How well do first-principles methods describe CoSnF6 (R-3)?

Lattice constant a. Calculations give 5.418 Å with hybrid DFT (HSE06), 5.129 Å with DFT (r2SCAN) and 5.231 Å with DFT-PBEsol. In the lab it is 5.211 Å (diffraction) and 5.21 Å (powder, uncertain last digit).

Lattice constant c. Calculations give 13.82 Å with DFT (r2SCAN), 13.77 Å with hybrid DFT (HSE06) and 13.77 Å with DFT-PBEsol. Measurements give 13.933 Å and 13.93 Å (powder, uncertain last digit).

Volume. Calculations give 14.58 Å³/atom with hybrid DFT (HSE06), 13.6 Å³/atom with DFT-PBEsol, 14.95 Å³/atom with MACE-MPA-0 (machine-learned potential), 13.8 Å³/atom with HSEsol, 13.41 Å³/atom with r2SCAN+U, 14.6 Å³/atom with SevenNet-0 (machine-learned potential), 12.71 Å³/atom with r2SCAN+rVV10, 14.49 Å³/atom with PET-OMat-S (machine-learned potential), 13.33 Å³/atom with DFT (r2SCAN), 14.64 Å³/atom with DFT-PBE and 13.87 Å³/atom with N12. Measurements give 13.65 Å³/atom (diffraction).